First-principles data

formula  space group  system  theory  remark  result  experiment
thortveitite-type In2Si2O7  -  -  PBE0  without LO-TO splitting  highest zone-center phonon frequency 1156 cm-1  highest zone-centre phonon = 1175 cm⁻¹ (infrared spectroscopy)
Sc3InS6  I41/amd, No. 141  -  HSE  -  calculated band gap 1.83 eV  -
Ba3Ir2O9  R-3c, No. 167  j: 1.2, double counting: following, kelvin: 600  r2SCAN+DMFT at 600 K with J = 1.2 eV  -  magnetic ions' share of the states at the poorer edge of the gap by DMFT, taken as 0 if there is no gap or a wide band sets it 36 %  -
AlN  P63mc, No. 186  temperature: 300, grain: 20  Boltzmann equation in PET-OMAD, on a structure that the potential relaxed and DFT didn't  -  mean lattice thermal conductivity at 300 K by the Boltzmann equation in a learned potential 317.73 W/(m K); lattice thermal conductivity in its best direction at 300 K by the Boltzmann equation in a learned potential 326.75 W/(m K); lattice thermal conductivity in its worst direction at 300 K by the Boltzmann equation in a learned potential 299.69 W/(m K); ratio of the best direction's lattice thermal conductivity to the worst's at 300 K by the Boltzmann equation in a learned potential 1.09; mean lattice thermal conductivity with one isotope of each element at 300 K by the Boltzmann equation in a learned potential 318.04 W/(m K); mean width of the phonons, as a share of their frequency, at 300 K by the Boltzmann equation in a learned potential 0.21 %  AlN (2H, P63mc): thermal conductivity = 2.85 W/(cm K)
full-Heusler Co2MnSb (2 1 0)  -  -  r²SCAN  -  surface energy 1.82 J/m2  -
Li5Ba3Cu2  P4/mbm  -  r²SCAN  -  volume 29.8 Å³/atom  -
α-Hf2O(PO4)2  -  -  BSE on r2SCAN  -  linear dichroism of the O K edge 1.59 Mb; depth of the O K edge's first peak under the conduction band by the Bethe-Salpeter equation 1.9 eV  -
Ba2Sc2O5 (3 1 0)  Ima2, No. 46  -  r²SCAN  -  surface energy 1.11 J/m2  -
Hg2Cd2TeSe3  C2, No. 5  -  Boltzmann equation in r2SCAN+rVV10  -  mean width of the phonons, as a share of their frequency, at 300 K by the Boltzmann equation in r2SCAN 8.48 %  -
SrCa3Hf4O12  Pm, No. 6  -  r²SCAN  -  formation energy -3.65 eV/atom  -
La3GaO  Pm-3m, No. 221  -  a learned potential, harmonic, on a structure that the potential relaxed and DFT didn't  -  lowest optical phonon at Γ (negative if imaginary) by a learned potential 82 cm⁻¹; highest phonon at Γ without the LO shift by a learned potential 389 cm⁻¹; lowest phonon among the waves that double the cell (negative if imaginary) by a learned potential 25 cm⁻¹; most imaginary phonon (negative, or 0 if there is none) by a learned potential 0 cm⁻¹; top of the phonon spectrum by a learned potential 394 cm⁻¹; mean phonon frequency by a learned potential 150 cm⁻¹  -
SrC2O2N2  R3c, No. 161  -  r²SCAN  -  volume 12.2 Å³/atom  volume = 12.28 Å³/atom (diffraction)